Calculations on Ir2N in Fm-3m with MACE-MPA-0 (machine-learned potential) yield a V/N of 12.0 A^3/atom.
Calculations on barium tetrafluorostannate in R-3m with PBEsol yield a V/N of 17.8 A^3/atom.
With optB88-vdW, we obtain for NbMoS2Se2 in P3m1 a V/N of 20.5 A^3/atom.
Calculations on MgCd2TeO6 in Fm-3m with r2SCAN yield a V/N of 11.7 A^3/atom.
In experiments on ScN (Fm-3m), the volume is 10.94 Å³/atom (diffraction). With PBE, we obtain for layered hexagonal scandium nitride a V/N of 13.5 A^3/atom.
With PBEsol, we obtain for IrNiGe in P63/mmc a V/N of 13.2 A^3/atom.
With r2SCAN+D3(BJ), we obtain for Ca3Ag3P2Sb in P-6 a V/N of 21.1 A^3/atom.
With PBEsol, we obtain for In5P3As2 in I-4m2 a V/N of 26.5 A^3/atom.
Measurements on unstrained SiC (24-layer polytype, R3m) find a volume of 10.37 Å³/atom (diffraction). With MACE-MPA-0 (machine-learned potential), we obtain for 24R-silicon carbide (biaxially strained by +1.2% in the (0001) plane) a V/N of 10.8 A^3/atom.
Calculations on WMoS2Se2 in R3m (under 2 GPa) with PBE+D3(BJ) yield a V/N of 17.9 A^3/atom.
Measurements on AlSb (F-43m) find a volume of 28.86 Å³/atom (diffraction). With LDA, we obtain for aluminum antimonide in R-3m a V/N of 21.8 A^3/atom.
Calculations on LiRuN (lithium ruthenium nitride) in P6_3mc with SevenNet-0 (machine-learned potential) yield a V/N of 12.7 A^3/atom.
With CHGNet 0.3.0 (machine-learned potential), we obtain for the Fe-Ni compound FeNi4 in C2/m (ε_[100] = +0.8%, uniaxial) a V/N of 10.9 A^3/atom.
Calculations on Be12V in I4/mmm (+0.5% biaxial strain in the (001) plane) with PET-OMat-S (machine-learned potential) yield a V/N of 8.4 A^3/atom.
In experiments on unstrained AuIn2 (Fm-3m), the volume is 22.91 Å³/atom (diffraction). Calculations on fluorite-type AuIn2 (biaxially strained by +1% in the (001) plane) with PBEsol yield a V/N of 23.3 A^3/atom.
With LDA, we obtain for CoPd3GeSi3 in Pm (+2% biaxial strain in the (001) plane) a V/N of 14.1 A^3/atom.